Simulation summary

| Crystal | Space group | Case | measured | Theory | Remark | Result |
|---|---|---|---|---|---|---|
| schiavinatoite (BNbO4) | - | (1 1 0) surface, 8.7 Å slab | - | DFT (PBE) | - | calculated bandgap 2.8 eV |
| Ti3NbC4 | Pm-3m | - | - | MACE-MPA-0 (machine-learned potential) | - | incompressibility 284 GPa |
| hexagonal Cr2WP3 | P-6m2 | (11-20) surface, 7.8 Å slab | - | DFT (PBEsol) | doubtful | density of electronic states g(E) within roughly 0.2 eV on either side of the Fermi level 1.134 states/eV per atom |
| HfZrGe2O8 | I-4m2 | In substituting for Ge (site 1 of 2), 1 in 6 | - | SevenNet-l3i5+D3(BJ) (machine-learned potential) | - | substitution energy 3.8 eV |
| LiScS2 | P3m1 | As substituting for S (site 6 of 6), 1 in 18 | - | AM05 | - | net spin magnetic moment per cell 1 Bohr magnetons; maximum local spin moment 0.623 Bohr magnetons |
| CuZn3 | P63/mmc | (0001) surface, 6.4 Å film | - | PET-OMAD-S (machine-learned potential) | - | surface energy γ 1.0 J/m^2 |
| rhombohedral Al3Ga2As3Sb2 | R3m | - | - | DFT (PBE) | doubtful: it includes the strain energy of another functional's geometry | E_form -0.3 eV atom⁻¹ |
| 3R-TaS2 | R3m | - | TaS2 (hexagonal): formation enthalpy -354 kJ/mol (298 K) | DFT (LDA) | doubtful: it includes the strain energy of another functional's geometry | E_form -1.2 eV atom⁻¹ |
| hexagonal close-packed Ni | - | (0001) surface, 6.0 Å slab | - | DFT (PBEsol) | - | mean NN distance 2.432 Å; slab thickness between the outermost nuclei 3.961 Å; shortest nearest-neighbor distance 2.432 Å |
| CaMg2I6 | - | neutral I vacancy (next to 3 Mg) in a sheet, 27-atom cell | - | hybrid DFT (HSE06) | - | VBM depth below vacuum 4.2 eV |
| rhombohedral Bi3Se4 | R-3m | - | formation enthalpy -204.5 kJ/mol (powder, 298 K, EMF of concentration cells) | MACE-MPA-0 (machine-learned potential) | doubtful: it includes the strain energy of another functional's geometry | E_form -0.3 eV atom⁻¹ |
| orthorhombic NbTiSi2 | Immm | (1 0 0) surface, 5.4 Å slab | - | PW91 | - | calculated bandgap 0.0 eV |
| CuPt-ordered AlInP2 | - | (11-20) surface, 4.0 Å slab | - | DFT (PBE) | - | surface energy γ 0.6 J/m^2 |
| cubic GaIn3Sb4 | P-43m | - | - | MACE-MPA-0 (machine-learned potential) | - | Hill shear modulus 19.07 GPa; VRH Young's modulus 49.83 GPa; maximum phonon frequency at Γ (simulation cell) 187.2 cm⁻¹; mixing enthalpy with respect to F-43m InSb and F-43m GaSb 2.896 meV per atom; νH 0.307; HV (empirical estimate) 2.879 GPa |
| hexagonal AuMg3 | P63/mmc | (0001) surface, 4.3 Å slab | - | DFT (PBE) | - | mean NN distance 2.769 Å; slab thickness between the outermost nuclei 2.818 Å; shortest nearest-neighbor distance 2.721 Å |
| orthorhombic NbTiZrN3 | Imm2 | (0 1 0) surface, 8.9 Å slab | - | DFT (PBE) | - | density of electronic states g(E) within roughly 0.2 eV on either side of the Fermi level 0.505 states/eV per atom |